First-principles data

compound & symmetry & case & measured & theory & average volume per atom [Å3/atom] \\
\hline
MoWVSe₆ & P3m1 & - & - & rVV10 & 21.2 \\
Au₇Ge & Fm3̄m & - & - & sX-LDA & 17.4 \\
Cu₂S₃ & R3̄m & - & - & HSE06+D3(BJ) & 14.0 \\
BaCuCrAs2 & I-4m2 & spins parallel & - & r2SCAN & 22.1 \\
ZrPt2S6 & C2/m & -1.5% uniaxial strain along [010] & - & HSE06+D3 & 20.2 \\
Pb₅S₂SeTe₂ & I4mm & +2.4% biaxial strain in the (110) plane & - & PBEsol & 31.1 \\
GaIn₄Sb₅ & I4̄ & - & - & r2SCAN & 33.8 \\
Bi₂RuO₆ & C2/m & - & - & r2SCAN & 13.2 \\
CrMnB₈ & P2/m & - & - & r2SCAN & 7.2 \\
SnRh₆Mo & P4/mmm & -2% biaxial strain in the (001) plane & - & PBEsol & 14.1 \\
SiO2 & P6322 & -3% uniaxial strain along [1-100] & unstrained SiO2 (P3221): volume 13.03 Å³/atom (diffraction) & HSE06 & 15.3 \\
Cu₂SmLiP₂ & P3̄m1 & - & - & PBEsol & 15.0 \\
BiSnNi₂ & P3m1 & - & - & SevenNet-l3i5 (machine-learned potential) & 18.6 \\
ZrNbZn6 & Cmmm & Cmmm order & - & MACE-MPA-0 (machine-learned potential) & 16.0 \\
SnGeO₄ & Cm & - & - & LAK & 12.6 \\
Bi2SbTe3 & P-3m1 & - & - & r2SCAN+D3(BJ) & 34.0 \\
LaYO3 & Imma & - & - & r2SCAN-L & 15.4 \\
Be₂Sn₃Se₃Te₂ & R3m & at 4 GPa & - & SevenNet-l3i5 (machine-learned potential) & 23.7 \\
SiSSe & Pmm2 & - & - & LDA & 21.5 \\
Ni₂MoNbTi₄ & P4/mmm & - & - & r2SCAN+rVV10 & 14.8 \\
Mg2Y3Tl & P-3m1 & - & - & mBEEF & 27.2 \\
stannite Cu2CdSnS4 & I-42m & -0.5% uniaxial strain along [110] & - & AM05 & 21.0 \\
Ga₂ZnGeO₆ & P6̄m2 & - & - & LDA & 10.5 \\
AgInSe2 & R3m & - & AgInSe2 (I-42d): volume 27.27 Å³/atom (diffraction) & PBEsol & 27.5 \\